compound & symmetry & case & functional & result & experimental value \\
\hline
ordered Mg$_{0.5}$Zn$_{0.5}$S$_{0.875}$Se$_{0.125}$ & P3m1 & +3% biaxial strain in the (10-10) plane & HSE & theoretical E$_{g}$ (direct) 2.715 eV; energy relative to the unstrained structure 13.16 meV per atom; half-trace of the in-plane stress tensor (compression negative) 3.169 GPa & - \\
SiO$_{2}$ & P2$_{1}$ & - & DD-PBE0 & theoretical E$_{g}$ (direct) 10.30 eV & SiO2 (P42/mnm): optical gap 8.75 eV (single crystal, 290 K, optical absorption threshold) \\
InF$_{3}$ & R$\bar{3}$c & -3% biaxial strain in the (0001) plane & MS2 & theoretical E$_{g}$ (direct) 4.612 eV & unstrained InF3 (R-3c): band gap 8.2 eV \\
NaN$_{3}$ & C2/m & - & HSE & theoretical E$_{g}$ (direct) 5.633 eV; optical transition energy (median) 7.214 eV & - \\
B$_{2}$NP & - & isolated sheet, on the lattice of B2NAs & LDA & theoretical E$_{g}$ (direct) 1.659 eV & - \\
ordered Sr$_{0.5}$Ca$_{0.5}$Y$_{2}$O$_{4}$ & F$\bar{4}$3m & - & DD-r2SCANH & theoretical E$_{g}$ (direct) 6.906 eV & - \\
LaCuO2 & P63/mmc & - & HSE & theoretical E$_{g}$ (direct) 4.008 eV; optical transition energy (median) 8.855 eV & - \\
BaPbTi$_{2}$O$_{6}$ & Amm2 & - & HSE03 & theoretical E$_{g}$ (direct) 3.526 eV & - \\
Na$_{4}$BaAs$_{2}$ & R$\bar{3}$m & - & HSE & theoretical E$_{g}$ (direct) 1.232 eV & - \\
Hf$_{3}$Pt$_{2}$NiSi$_{3}$ & Imm2 & - & HSE & theoretical E$_{g}$ (direct) 1.360 eV & - \\
ordered Cd$_{0.6}$Zn$_{0.4}$S$_{0.6}$Te$_{0.4}$ & I$\bar{4}$m2 & - & vdW-DF3-opt1 & theoretical E$_{g}$ (direct) 0.458 eV & - \\
Fr$_{4}$MgP$_{2}$ & R$\bar{3}$m & - & r2SCAN+SOC & theoretical E$_{g}$ (direct) 0.701 eV & - \\